Calculated properties

Compound; Space group; Case; experiment; Method; Remark; Result
Hg2ZnTe3; No. 44; (010) surface, 13.8 Å film; -; GGA-PBEsol; -; conduction band minimum below the vacuum level 4.41 eV
Al2Ga3P5; I-4m2; (100) surface, 7.8 Å film; -; GGA-PBE; -; surface energy per unit area 0.80 J m⁻²
InCu3O2; P2; -; -; MACE-MPA-0 (machine-learned potential); -; "shear modulus (VRH average) 7.74 GPa; E_Hill 22.17 GPa"
ordered Zr0.5Ti0.5O2; No. 119; (100) surface, 7.8 Å film; bulk Zr0.5Ti0.5O2 (alloy, Pbcn): band gap 3.65 eV (diffuse reflectance at room temperature); r2SCAN+D3(BJ); -; calculated direct gap E_g,dir 3.710 eV
δ′-dititanium nitride; No. 141; (001) surface, 8.8 Å film; -; SevenNet-l3i5 (machine-learned potential); -; surface energy per unit area 1.61 J m⁻²
beta-GaAlO3; -; (100) surface, 17.7 Å film; -; PBE+D3; -; conduction band minimum below the vacuum level 3.94 eV
MoSn2S6; No. 12; -; -; r2SCAN+rVV10; -; "electronic DOS in a window of about ±0.2 eV centered on the Fermi energy 0.288 states/eV per atom; spin polarization near the Fermi level 43.46 %; maximum local spin moment 1.299 Bohr magnetons"
HfNb2CN2; No. 164; -; -; GGA-PBE; -; electronic DOS in a window of about ±0.4 eV centered on the Fermi energy 0.366 states/eV per atom
InGaNAs; -; (11-20)-oriented slab, about 7 Å thick (on the ordered crystal's own axes); -; r²SCAN; -; conduction band minimum below the vacuum level 4.43 eV
Cs2LiInCl4; No. 99; Te-on-Cl substitution (Te_Cl) (next to 1 Li), 1 in 16; -; SCAN; doubtful: it includes the strain energy of another functional's geometry; energy of substitution 3.93 eV
ordered In0.2Al0.8P0.5Sb0.2As0.3; No. 8; -; -; MACE-MPA-0 (machine-learned potential); -; "shear modulus (VRH average) 32.27 GPa; E_Hill 84.53 GPa; highest phonon frequency at q = 0 for the cell used in the calculation 408.4 cm^-1; ΔH_mix relative to In2Al8P5Sb5 (Cm) and In2Al8P5As5 (Cm) 4.939 meV/atom; Poisson's ratio (Voigt–Reuss–Hill average) 0.310; estimated Vickers hardness (empirical correlation) 4.873 GPa"
boron nitride (BN); No. 216; (110) surface, 15.3 Å film; -; non-SCC DFTB+LJ (tight binding); -; surface energy per unit area 1.74 J m⁻²
ordered Sc0.6Al0.4N; No. 12; -; -; GGA-PBEsol; -; atomic volume 10.1 Å³/atom
Tl2VCS; No. 187; (11-20) surface, 3.5 Å film; -; r²SCAN; -; maximum local spin moment 0.958 Bohr magnetons
Cd2PCl; R3m; S substituting for Cl, under +2.4% of biaxial strain in the (0001) plane (on the ordered crystal's own axes), 1 in 7; -; GGA-PBEsol; -; "lattice parameter along the a axis 4.392 angstrom; average nearest-neighbor distance at the 4-coordinate dopant site 2.564 angstrom"
ordered In2Si0.5Ge1.5O7; No. 166; -; -; GGA-PBE; -; "density 6.575 g/cc; average nearest-neighbor distance 1.938 angstrom; lattice parameter along the a axis 6.956 angstrom; lattice parameter c 16.80 angstrom; average bond length from Ge to its 6 closest atoms 1.915 angstrom; average bond length from Si to its 6 closest atoms 1.813 angstrom"
Ag2NiSn; No. 129; neutral Ag-on-Sn antisite defect (Ag_Sn), 32-atom cell; -; GGA-PBEsol; -; "average outward movement of the atoms coordinating the defect site -0.011 angstrom; maximum host-atom displacement 0.050 angstrom"
ordered HfSTe0.5Se0.5; -; atomically thin sheet; -; PW91; doubtful: the gap is so narrow that the bands may be crossed or inverted; calculated VBM–CBM gap 0.12 eV
GaB2N3; No. 44; (100) surface, 8.2 Å film; -; HSE06@PBE; -; calculated VBM–CBM gap 3.48 eV
gallium(III) antimonide (GaSb); -; -; longitudinal speed of sound 4.3 km/s, transverse speed of sound 2.52 km/s, Debye temperature 269 K; PBE+D3; doubtful; "longitudinal sound velocity v_l (polycrystalline) 4.070 km s⁻¹; transverse wave speed c_T in a polycrystalline solid 2.300 km s⁻¹; Θ_D (elastic) 245.3 K"
BaSrPd4As4; C2/m; neutral As vacancy (site 2 of 2), 30-atom cell, from the pure elements; -; GGA-PBE; -; formation energy 1.44 eV
MoPt2-type VPt2; -; (010) surface, 5.7 Å film; -; GGA-PBE; -; work function Φ 4.31 eV
Zn6SSe5; No. 156; neutral Se vacancy (V_Se) (site 1 of 5), 48-atom cell; -; DFT-LDA; -; calculated energy separation between the highest filled and lowest empty states 1.156 eV
InGaO3; -; (100)-oriented slab, about 13 Å thick (on the ordered crystal's own axes), with Sc for the outermost In; -; GGA-PBEsol; -; "average nearest-neighbor distance 1.895 angstrom; geometric thickness (center to center of the outermost atoms) 10.38 angstrom; substituent–host nearest-neighbor distance in the film 2.010 angstrom"
InGaAlAs3; P3m1; (11-20) surface, 8.2 Å film; -; PET-OMat-S (machine-learned potential); -; surface energy per unit area 0.52 J m⁻²
hexagonal close-packed titanium; -; Hf at a substitutional site (Hf_Ti), under +1.6% of biaxial strain in the (0001) plane, 1 in 36; -; GGA-PBEsol; -; energy of substitution 0.10 eV
Na2CoSnO4; No. 12; -; -; r²SCAN; -; maximum local spin moment 2.579 Bohr magnetons
CaZnMn4Se8; No. 216; -; -; PW91; not the ground state; net magnetization 1.13 μ_B/atom
Ga2GeSiO7; No. 8; -; -; HSE06@PBE; -; calculated direct gap E_g,dir 4.233 eV
ordered Co2Hf0.5Zr0.5Si2; No. 12; (010) surface, 3.7 Å film; -; WC; -; electronic DOS in a window of about ±0.2 eV centered on the Fermi energy 0.941 states/eV per atom
cubic barium difluoride; No. 225; -; band gap 10.5 eV; PBE0; -; calculated VBM–CBM gap 9.67 eV
FeSO4F; No. 15; -; -; GGA-PBEsol; not the ground state; net magnetization 0.71 μ_B/atom